Simulation summary

compound; symmetry; system; method; remark; result; observed
Mn2NiSi; I4/mmm; -; DFT (PBEsol); -; net moment 0.8 μB/atom; -
hexagonal Fe3GaGe2; #191; -; r2SCAN meta-GGA; -; net moment 1.0 μB/atom; -
K2In2IBr5; P1; -; r2SCAN meta-GGA; -; "shear modulus (Hill average) 4.91 GPa; Young's modulus (Hill average) 13.28 GPa; Poisson's ratio (Hill average) 0.352; longitudinal speed of sound in a polycrystal 2.424 km/s; transverse speed of sound in a polycrystal 1.157 km/s"; -
tetragonal Sc3Cu2Hg; #123; -; r2SCAN meta-GGA; -; energy of formation -0.4 eV/atom; -
rhombohedral AlBN2; #160; keeping the GaBN2 lattice; SCAN; -; mean electron mass 0.43 m_e; -
cubic Fe6Ga2N; #225; -; DFT (PBEsol); doubtful: the cell is unstable against strain in DFT; bulk modulus 234 GPa; -
NaBaAgGeS4; I-4; on the lattice of NaBaAgSnS4; DFT (PBEsol); -; mean electron mass 0.27 m_e; -
rhombohedral Au3AgPb4; #160; -; DFT-LDA; -; density of states within about 0.2 eV of the Fermi level 0.401 states/eV per atom; -
trigonal Bi2Te3; #164; biaxially strained by +2% in the (0001) plane; GLLB-SC; -; mean electron mass 0.14 m_e; unstrained Bi2Te3 (tetradymite, R-3m): electron mass 0.58 m_e (density-of-states)
orthorhombic CoOBr; #59; -; HSE06 hybrid DFT; doubtful: it includes the strain energy of another functional's geometry; energy of formation -0.9 eV/atom; -
hexagonal CaCdPH; #186; biaxially strained by +2% in the (0001) plane; r2SCAN meta-GGA; doubtful: two programs disagree under PBEsol; hole mass (harmonic mean over directions) 0.871 m_e; -
orthorhombic NbW3Mo; #42; -; r2SCAN meta-GGA; -; volume 16 Å³/atom; -
tetragonal Ta7Mo; #139; biaxially strained by +1.5% in the (001) plane; TM; -; "density of states within about 0.2 eV of the Fermi level 1.186 states/eV per atom; mean in-plane stress, positive in tension 3.557 GPa"; -
orthorhombic AgZn2GaO4; #40; -; HSE06 hybrid DFT; -; theoretical band gap 1.4 eV; -
monoclinic Co3Ni3Ge2Si4; #6; +2.25% [100]/[010] shear strain; r2SCAN meta-GGA; -; "mean distance to the nearest neighbour 2.307 Å; shortest distance from Ni to its first shell of neighbours 2.305 Å; longest distance from Ni to its first shell of neighbours 2.977 Å"; -
Mn2Ga3; P4/m; no spin; r2SCAN meta-GGA; -; volume 13 Å³/atom; -
rhombohedral Ru2CoNi2Al3; #160; -; HSEsol; -; theoretical band gap 0.0 eV; -
trigonal Zr2O; #164; -; vdW-DF-cx; -; elastic Debye temperature 477.5 K; -
triclinic BiTe2I4; #2; -; HSE06+D3; -; theoretical band gap 1.2 eV; -
orthorhombic Ba2PtPdPb4; #38; keeping the Ba2PtPdSn4 lattice; MS-B86bl; -; density of states within about 0.2 eV of the Fermi level 0.398 states/eV per atom; -
orthorhombic RuP4; #20; -; MACE-MPA-0 (machine-learned potential); -; volume 16 Å³/atom; RuP4 (P-1): volume 15.44 Å³/atom (diffraction)
rhombohedral Ga2B2P3Sb; #160; biaxially strained by +4.5% in the (0001) plane; HSE06 hybrid DFT; -; theoretical band gap 0.8 eV; -
PdCu2Si; I4/mmm; -; PET-OMat-S (machine-learned potential); -; volume 13 Å³/atom; -
orthorhombic Mo4IrPt2Ni; #38; -; TM; -; density of states within about 0.2 eV of the Fermi level 0.964 states/eV per atom; -
monoclinic W2S3Se; #8; biaxially strained by +1.2% in the (100) plane; GFN1-xTB (tight binding); doubtful: it relaxed to a cell whose proportions differ from the given one's by over 8%; mean electron mass 0.62 m_e; -
tetragonal ThMn2Si2; #139; spiral order, spins rotating in 120° steps; r2SCAN meta-GGA; -; "density of states within about 0.4 eV of the Fermi level 0.470 states/eV per atom; largest spin moment on one atom 2.235 μB"; ThMn2Si2 (tetragonal, I4/mmm): ordered moment 1.75 μB (for Mn)
tetragonal FePd3Ni4; #139; -; DFT (PBEsol); -; "transverse speed of sound in a polycrystal 2.973 km/s; elastic Debye temperature 430.0 K"; -
orthorhombic PbZn3S2Se2; #35; -; HSE06 hybrid DFT; doubtful: it includes the strain energy of another functional's geometry; energy of formation -0.7 eV/atom; -
PtTi; Pnma; -; rVV10; doubtful: it includes the strain energy of another functional's geometry; energy relative to the P213 structure -100.7 meV/atom; -
NaCl-type CdS; -; biaxially strained by +1.2% in the (111) plane; r2SCAN meta-GGA; -; theoretical band gap 0.7 eV; unstrained CdS (hexagonal, P63mc): band gap 2.42 eV
monoclinic Ga8Te5Se3; #6; Pm ordered phase, 36% dissimilar pairs; rev-vdW-DF2; -; energy of formation -0.4 eV/atom; -
monoclinic Ga2PAs; #8; -; r2SCAN meta-GGA; -; "shortest distance from As to its first shell of neighbours 2.434 Å; longest distance from As to its first shell of neighbours 2.452 Å"; -